Computed values

At the HSE06 level, Cs2Hg3Se4 (space group #21) shows a theoretical band gap of 1.22 eV. When Cs2Hg3Se4 (Ibam) is measured, the band gap is 2.6 eV.
At the HSE06 level, LuMg2TaO6 (space group R3) shows a theoretical band gap of 6.26 eV.
According to HSE06, MnSb2O4 (space group #135) has a theoretical band gap of 2.62 eV. Experimentally, MnSb2O4 (P42/mbc) has a band gap of 2.65 eV (optical band gap).
At the HSE06 with spin-orbit coupling level, K2AuP (space group Cmcm) shows a theoretical band gap of 1.40 eV.
According to HSE06, Cs2AgGaF6 (space group #12) has a theoretical band gap of 4.99 eV.
At the r2SCAN+rVV10 level, MoPoTe2 (space group Pmm2) shows a theoretical band gap of 0.00 eV.
At the G0W0 with spin-orbit coupling level, BiCdO2I (space group Cmcm) shows a theoretical band gap of 2.70 eV. Experiment gives BiCdO2I (alloy, I4/mmm) a band gap of 2.52 eV (nanostructure, optical absorption edge).
According to DD-r2SCANH with spin-orbit coupling, RbLiIBr (space group #63) has a theoretical band gap of 6.39 eV.
According to PBE, L10 TaIr has a theoretical band gap of 0.00 eV.
According to HSE06, zinc antimony nitride (space group #44) has a theoretical band gap of 0.94 eV. Experimentally, Zn2SbN3 (alloy, P63mc) has a band gap of 1.55 eV (film, 4.25 K, near-band-edge photoluminescence).
According to r2SCAN+rVV10, Be4O(SO4)3 (space group #219) has a theoretical band gap of 7.80 eV.
At the r2SCAN+D4 level, WMoS4 (space group #25) shows a theoretical band gap of 1.36 eV. Measurements on WMoS4 (alloy, P63/mmc) find a band gap of 1.4 eV (photoluminescence at ambient conditions).
According to r2SCAN, Cd4P5I (space group #82) has a theoretical band gap of 1.54 eV.
According to LDA, bismuth monoxide (space group #166) has a theoretical band gap of 0.00 eV.
At the HSE06 level, tin(II) chloride fluoride (space group #62) shows a theoretical band gap of 4.35 eV.
According to HSE06, MgZn(SeCN)4 (space group #2) has a theoretical band gap of 4.08 eV.
According to HSE06, delafossite LuAgO2 (space group #166) has a theoretical band gap of 3.51 eV.
At the HSE06 level, HgGaF4 (space group P-1) shows a theoretical band gap of 4.01 eV.
According to HSE06, LiYCl4 (space group I41/a) has a theoretical band gap of 5.95 eV.
According to r2SCAN, SmCuS2 (space group #14) (remark: 4f levels left out) has a theoretical band gap of 1.42 eV.
According to HSE06, CuScCl4 (space group #88) has a theoretical band gap of 2.58 eV.
At the r2SCAN level, LaNiPbH2 (space group #194) shows a theoretical band gap of 0.00 eV.
According to an optimally tuned hybrid with spin-orbit coupling, indium monotelluride (space group #12) has a theoretical band gap of 1.03 eV. In the lab, InTe (tetragonal TlSe-type, I4/mcm) shows a band gap of 0.4 eV (77 K, scanning tunnelling spectroscopy).
According to r2SCAN+rVV10, PdTeBr2 (space group #2) has a theoretical band gap of 0.82 eV.
According to HSE06, Cs2GeSe4 (space group #12) has a theoretical band gap of 2.58 eV.
According to PBE, TlCa3F4 (space group #123) has a theoretical band gap of 0.00 eV.
At the HSE06+D3 level, Na3OCl (space group Pm-3m) shows a theoretical band gap of 3.79 eV.
At the r2SCAN level, terbium manganite (space group #63) (remark: 4f levels left out) shows a theoretical band gap of 0.00 eV. In the lab, TbMnO3 (Pnma) shows a smallest direct gap of 1.7 eV (single crystal, 295 K, ellipsometry).
According to PBEsol, V2ReAl2Si4 (space group #21) has a theoretical band gap of 0.00 eV.
At the r2SCAN level, ErGa2 (space group #74) (remark: 4f levels left out) shows a theoretical band gap of 0.00 eV.
At the HSE06 level, K2PbI2F2 (space group #139) shows a theoretical band gap of 3.92 eV.
At the r2SCAN level, V2Mn3Si2 (space group #71) (nonmagnetic calculation) shows a theoretical band gap of 0.00 eV.